Computed values

Task: estimate the PET-OMAD-S (machine-learned potential) result for MgBaTe4 (P2_1/c, No. 14).
Answer: bulk modulus B0 31 GPa

Task: estimate the rigid-ion Morse (force field) result for TiMnO3 (R3c, No. 161).
Answer: average volume per atom 10.8 A^3/atom
In the lab, TiMnO3 (R-3) shows a volume of 10.89 Å³/atom (diffraction).